Calculated properties

| formula | space group | case | lab value | method | volume [Å³/atom] |
|---|---|---|---|---|---|
| fcc Ir | - | at 1.5 GPa | Ir (Fm-3m) at ambient pressure: volume 14.15 Å³/atom (diffraction) | MEAM (force field) | 14.1 |
| Al4TeSe2S | P3m1 | +1.5% biaxial strain in the (0001) plane | - | CHGNet 0.3.0+D3(BJ) (machine-learned potential) | 24.1 |
| In4GaBSb6 | Cm | - | - | LDA | 29.7 |
| Sc2InGa2N5 | R-3m | +2.25% biaxial strain in the (0001) plane | - | PBE | 11.5 |
| GaTaTe4 | P2/m | - | - | PBE+D3(BJ) | 27.2 |
| thortveitite-type Cd2As2O7 | C2/m | +1.5% biaxial strain in the (001) plane | unstrained Cd2As2O7 (C2/m): volume 13.55 Å³/atom (293 K, diffraction) | LDA | 13.5 |
| Ti3SnO8 | C2/m | - | - | PBEsol | 10.8 |
| Mn6SiSnC2 | P4/mmm | +1.2% biaxial strain in the (001) plane | - | PET-OMat-S (machine-learned potential) | 11.3 |
| wurtzite InAs | - | - | InAs (F-43m): volume 27.79 Å³/atom (diffraction) | SevenNet-0 (machine-learned potential) | 29.6 |
| Sc3Ti2N3O4 | I-4m2 | - | - | SevenNet-l3i5 (machine-learned potential) | 11.4 |
| Si2As2O | Cmc2_1 | - | - | PBEsol | 19.7 |
| rutile-type MnF2 | - | - | volume 13.10 Å³/atom (diffraction) | PBEsol | 13.1 |
| SiO2 | Cmcm | +0.5% biaxial strain in the (100) plane | unstrained SiO2 (P3221): volume 12.58 Å³/atom (298 K, diffraction) | non-SCC DFTB (tight binding) | 17.8 |
| Ag7CuNi4Sn4 | Pm | - | - | PBE | 16.9 |
| Hf3TiN4 | Pm-3m | - | - | CHGNet 0.3.0 (machine-learned potential) | 11.2 |
| GaAlSb2 | Cm | +3.6% uniaxial strain along [100] | - | PBEsol | 29.6 |
| AlB2As3 | P-6m2 | - | - | PBE+D3(BJ) | 17.6 |
| rock-salt ZnO | Fm-3m | -2% biaxial strain in the (111) plane | unstrained ZnO (P63mc): volume 11.90 Å³/atom (293 K, diffraction) | LDA | 9.2 |
| cubic CaTiO3 | Pm-3m | - | CaTiO3 (Pnma): volume 11.18 Å³/atom (298 K, diffraction) | PET-MAD-S 1.6 (machine-learned potential) | 11.4 |
| ScInN2 | P3m1 | -1% biaxial strain in the (0001) plane | - | PBE | 15.2 |
| CaGeO3 perovskite | Pnma | - | volume 10.32 Å³/atom (diffraction) | revPBE | 11.2 |
| α-MgCl2 | - | - | volume 21.88 Å³/atom (diffraction) | PBE+D3(BJ) | 22.2 |
| HfZrGe2O8 | C222 | - | - | r2SCAN | 12.3 |
| SnSi3O8 | P3 | - | - | LDA | 17.2 |